Computed values

r2SCAN predicts that MgNiIr5CdB2 [P4_2/mnm] (remark: the magnetic order is undecided) has a maximum magnetic moment on an individual atom of 0.89 μ_B, a magnetic polarization J of 0.11 T, a magnitude of the spin polarisation of the Fermi-level density of states of 9 % and an energy by which FM order is favored over the best competing order of 2 meV per magnetic atom.

r2SCAN gives V5S6 [P-31c] (remark: the magnetic order is undecided) a maximum magnetic moment on an individual atom of 2.11 μ_B, a magnetic polarization J of 0.13 T and an energy by which FM order is favored over the best competing order of -139 meV per magnetic atom.

r²SCAN+U gives ZnFe2(SeO4)4 [P-1] (remark: the magnetic order is undecided) a maximum magnetic moment on an individual atom of 4.04 μ_B, a magnetic polarization J of 0.00 T and an energy by which FM order is favored over the best competing order of -1 meV per magnetic atom.

r2SCAN gives Li2MgFe2Ti5N10 [Cm] a maximum magnetic moment on an individual atom of 3.62 μ_B, a magnetic polarization J of 0.00 T, a magnitude of the spin polarisation of the Fermi-level density of states of 0.00 % and an energy by which FM order is favored over the best competing order of -67 meV per magnetic atom.

r²SCAN+U gives CsVF3 [P63/mmc] a maximum magnetic moment on an individual atom of 2.21 μ_B, a magnetic polarization J of 0.00 T and an energy by which FM order is favored over the best competing order of -122 meV per magnetic atom.

r²SCAN+rVV10 predicts that Bi2MnSe4 [C2/m] has a maximum magnetic moment on an individual atom of 4.38 μ_B, a magnetic polarization J of 0.00 T and an energy by which FM order is favored over the best competing order of -14 meV per magnetic atom. As measured, it has an ordered moment of 3.45 μB (single crystal, for Mn, 4.2 K, single-crystal neutron diffraction).

r2SCAN predicts that Cd2CoMnSi2O10 [P-1] has a maximum magnetic moment on an individual atom of 2.41 μ_B, a magnetic polarization J of 0.00 T and an energy by which FM order is favored over the best competing order of -52 meV per magnetic atom.

r2SCAN predicts that ZrTe [R-3m] has a maximum magnetic moment on an individual atom of 0.33 μ_B, a magnetic polarization J of 0.02 T, a magnitude of the spin polarisation of the Fermi-level density of states of 20 % and an energy by which FM order is favored over the best competing order of 6 meV per magnetic atom.